Calculated properties

We ran DFT-PBEsol on Ru2Al3 (space group I4/mmm) (remark: without LO-TO splitting) and found that its top optical phonon is 409 cm-1.

We ran PET-OMAD-S (machine-learned potential) on half-Heusler LiInGe (space group F-43m) (remark: without LO-TO splitting) and found that its top optical phonon is 258 cm-1.

We ran DFT-PBEsol on cadmium metagermanate ilmenite (remark: without LO-TO splitting) and found that its top optical phonon is 671 cm-1.

When CaCl2-type calcium bromide is calculated with DFT-PBEsol (remark: without LO-TO splitting), the top optical phonon is 212 cm-1.

We ran DFT-PBEsol on Cd3HgS4 (space group P-4m2) (remark: without LO-TO splitting) and found that its top optical phonon is 286 cm-1.

When rock salt calcium selenide (space group Fm-3m) (external pressure of 2 GPa) is calculated with PET-OMAD-S (machine-learned potential) (remark: without LO-TO splitting), the top optical phonon is 195 cm-1. When CaSe (Fm-3m) at ambient pressure is measured, the highest zone-centre phonon is 168 cm⁻¹ (single crystal, infrared reflection).

When NiIn2 (space group I4/mcm) is calculated with DFT (r2SCAN) (remark: without LO-TO splitting), the top optical phonon is 201 cm-1.

We ran DFT-PBEsol on NaAg2Sb (space group Fm-3m) (remark: without LO-TO splitting) and found that its top optical phonon is 196 cm-1.